When stannite Ag2ZnSiS4 is calculated with PBEsol, the c33 is 106.8 GPa, the c44 is 28.70 GPa, the Hill-averaged Poisson ratio is 0.360, the aggregate compressional wave velocity VP is 4.796 km s⁻¹, the shear sound speed (polycrystalline) is 2.244 km s⁻¹ and the θD^el is 276.4 K. We ran HISS+SOC on SrNiSO6 [P312] and found that its c33 is 201.4 GPa, its c44 is 55.32 GPa, its Hill-averaged Poisson ratio is 0.279, its aggregate compressional wave velocity VP is 7.412 km s⁻¹, its shear sound speed (polycrystalline) is 4.104 km s⁻¹ and its θD^el is 610.1 K. When LaRhAl4Si2 [P4/mmm, No. 123] is calculated with PBEsol, the c33 is 192.9 GPa, the c44 is 70.20 GPa, the Hill-averaged Poisson ratio is 0.274, the aggregate compressional wave velocity VP is 6.232 km s⁻¹, the shear sound speed (polycrystalline) is 3.478 km s⁻¹ and the θD^el is 441.2 K. Experiment gives it a Debye temperature of 414 K (tetragonal, isostructural to EuRhAl4Si2, single crystal, calorimetric, heat capacity). We ran optPBE-vdW on NbWSSe3 [P3m1, No. 156] and found that its c33 is 39.97 GPa, its c44 is 7.88 GPa and its Hill-averaged Poisson ratio is 0.259.